At the MACE-MPA-0 (machine-learned potential) level, HfW₃Se₈ (P1) shows an E_f of -0.30 eV atom⁻¹.
At the PBEsol level, hafnium orthosilicate (HfSiO₄) (P4̄2₁m) shows a directionally averaged hole effective mass (harmonic mean) of 2.182 m0.
At the MACE-MPA-0 (machine-learned potential) level, LiZnP (F-43m) shows a cell volume per atom of 15.9 A^3/atom. When it is measured, the volume is 16.08 Å³/atom (diffraction).
According to PBE, Sc₂CrFeB₄ (Pmmn) has a maximum site-projected spin moment of 0.000 μB.
At the PBE level, sinoite (disilicon dinitride oxide) (-2.4% biaxial strain in the (001) plane) shows a strain energy of 13.96 meV atom⁻¹ and a mean in-plane stress (negative in compression) of -7.029 GPa.
At the HSE06 level, aluminium nitride (AlN) (Fm3̄m) shows a calculated bandgap of 6.00 eV. As measured, AlN (P63mc) has a band gap of 6.0 eV (direct).
According to PBEsol, lead ferrotantalate (Pb₂FeTaO₆) (P4/mmm) (remark: not the ground state; without LO-TO splitting) has a maximum zone-center phonon frequency (no LO-TO splitting) of 662 cm-1.
According to r2SCAN+D3(BJ)+SOC, ordered Hf₀.₅Zr₀.₅S₂ (P4̄m2) has a cell volume per atom of 20.3 A^3/atom.